{"compound": "SnSi₂Ge₃", "space_group": "P3m1", "system": "-1.5% biaxial strain in (0001), no Poisson relaxation", "method": "PET-OMat-S (machine-learned potential)", "strain energy [meV atom⁻¹]": 5.213, "direction-averaged in-plane stress σ_ip (positive for tension) [GPa]": -2.314}
{"compound": "diamond cubic Sn", "system": "P = 2 GPa", "method": "PET-OMAD-S (machine-learned potential)", "atomic volume [Å³ per atom]": 33.2, "measured": "Sn (Fd-3m) at ambient pressure: volume 34.19 Å³/atom (diffraction)"}
{"compound": "LuNiCuZn", "space_group": "R3m", "method": "HSE", "heat of formation [eV atom⁻¹]": -0.30}
{"compound": "In₂AlN₃", "space_group": "P3̄m1", "system": "(0001)-plane biaxial strain: +0.8%", "method": "GGA-PBEsol", "remark": "without LO-TO splitting", "highest Γ-point phonon frequency [cm^-1]": 594}
{"compound": "In₄Al₂P₃Sb₃", "space_group": "P3m1", "system": "under uniaxial strain of +0.8% in the [112̄0] direction", "method": "GGA-PBEsol", "lowest Γ-point phonon frequency excluding acoustic modes (imaginary reported as negative) [cm^-1]": 25.99}
{"compound": "wurtzite GaAs", "space_group": "P6₃mc", "system": "+4.5% shear, axes [0001] and [112̄0]", "method": "HSE", "lowest Γ-point phonon frequency excluding acoustic modes (imaginary reported as negative) [cm^-1]": 60.96}
{"compound": "Sr2SBr2", "space_group": "R-3m", "method": "rVV10", "calculated minimum direct band gap [eV]": 3.679}
{"compound": "CaY₂S₃O", "space_group": "Cm", "method": "HSE", "atomic volume [Å³ per atom]": 22.9}
{"compound": "TiIn₃N₄", "space_group": "Pm", "method": "PET-OMAD-S (machine-learned potential)", "heat of formation [eV atom⁻¹]": -0.34}
{"compound": "CrB-type YGe", "space_group": "Cmcm", "system": "(001)-plane biaxial strain: +0.8%", "method": "r²SCAN", "lowest Γ-point phonon frequency excluding acoustic modes (imaginary reported as negative) [cm^-1]": 106.3}
{"compound": "NaInGeF6", "space_group": "P312", "system": "on the lattice of NaInSnF6", "method": "r²SCAN", "calculated minimum direct band gap [eV]": 4.480}
{"compound": "HfAlC2", "space_group": "P4/mmm", "system": "+2.4% uniaxial strain along [001]", "method": "MS0", "atomic volume [Å³ per atom]": 11.5}
{"compound": "Ta₄GaGe", "space_group": "I422", "method": "MS-B86bl", "atomic volume [Å³ per atom]": 16.6}
{"compound": "ordered Mg₀.₅Zn₀.₅Se", "space_group": "P4̄m2", "system": "P = 2 GPa", "method": "r²SCAN", "lattice thermal conductivity (κ_xx + κ_yy + κ_zz)/3 at 300 K [W/mK]": 15.32, "phonon thermal conductivity perpendicular to the c-axis at 300 K [W/mK]": 16.18, "κ_L,c(300 K) [W/mK]": 13.60, "average lattice thermal conductivity of the isotopically pure crystal at 300 K [W/mK]": 16.21}
{"compound": "zircon-type HfSiO₄", "system": "P = 5 GPa", "method": "HSE", "calculated VBM–CBM gap [eV]": 6.89, "measured": "HfSiO4 (amorphous) at ambient pressure: band gap 6.0 eV"}
{"compound": "Hf₄TiS₆Se₄", "space_group": "P3m1", "method": "r2SCAN+D3(BJ)-ATM", "remark": "doubtful", "electron effective mass m* [m₀]": 1.12}
{"compound": "MgCu₂SiSSe₃", "space_group": "Cm", "method": "HSE", "calculated minimum direct band gap [eV]": 2.237}
{"compound": "GaNbO4", "space_group": "I-4", "system": "+1% uniaxial strain along [110]", "method": "DFT-LDA", "atomic volume [Å³ per atom]": 24.9, "measured": "unstrained GaNbO4 (C2): volume 12.59 Å³/atom (diffraction)"}
{"compound": "MgNi₂Al", "space_group": "P4/mmm", "method": "r2SCAN+rVV10", "atomic volume [Å³ per atom]": 12.6}
{"compound": "TiVInC", "space_group": "P6₃mc", "method": "r²SCAN", "heat of formation [eV atom⁻¹]": -0.64}
{"compound": "NaCl-type GaTe", "system": "under uniaxial strain of -2% in the [111] direction", "method": "revTPSS", "DOS within ~0.2 eV of E_F [states/eV per atom]": 0.395, "Fermi-surface average of v_F [10⁵ m/s]": 11.46, "strain energy [meV atom⁻¹]": 0.975, "uniaxial stress (+ tensile, − compressive) [GPa]": -0.766}
{"compound": "cubic Rb₂GeF₆", "method": "DFT-LDA", "remark": "doubtful", "m_h* (harmonic average over directions) [m₀]": 5.755}
{"compound": "BaPdCuGa", "space_group": "R3m", "system": "(0001)-plane biaxial strain: +1.5%", "method": "PET-OMAD-S (machine-learned potential)", "strain energy [meV atom⁻¹]": 4.290, "direction-averaged in-plane stress σ_ip (positive for tension) [GPa]": 1.925}
{"compound": "CaAl2As2", "space_group": "R-3m", "method": "SevenNet-0 (machine-learned potential)", "lowest Γ-point phonon frequency excluding acoustic modes (imaginary reported as negative) [cm^-1]": 73.38}
{"compound": "NdOs₂Al₂B", "space_group": "P4/mmm", "method": "r²SCAN", "DOS within ~0.2 eV of E_F [states/eV per atom]": 0.990, "spin polarization P close to the Fermi level [%]": 65.33, "maximum atom-resolved spin moment [μ_B]": 3.013}
{"compound": "Ta₂AgCl₁₂", "space_group": "P1̄", "method": "rVV10", "bulk modulus K [GPa]": 19}
{"compound": "Mn2FeSn", "space_group": "F-43m", "method": "TM", "DOS within ~0.2 eV of E_F [states/eV per atom]": 0.887, "Fermi-surface average of v_F [10⁵ m/s]": 2.535, "spin polarization P close to the Fermi level [%]": -10.96, "maximum atom-resolved spin moment [μ_B]": 3.106}
{"compound": "Sc₂CdGa₃", "space_group": "P3m1", "method": "HSE", "calculated VBM–CBM gap [eV]": 0.00}
{"compound": "PdNi2Ga", "space_group": "P4/mmm", "system": "+1.6% biaxial strain in the (110) plane", "method": "r²SCAN", "remark": "without LO-TO splitting", "highest Γ-point phonon frequency [cm^-1]": 251}
{"compound": "Ba₂Ga", "space_group": "I4/mmm", "method": "HSE", "Debye temperature from elastic constants [K]": 145.2}
{"compound": "Ca₂AuAs", "space_group": "Fm3̄m", "method": "HSE", "atomic volume [Å³ per atom]": 23.9}
{"compound": "Sc₂S₃", "space_group": "Fddd", "method": "HSE", "calculated VBM–CBM gap [eV]": 1.85, "measured": "band gap 2.8 eV"}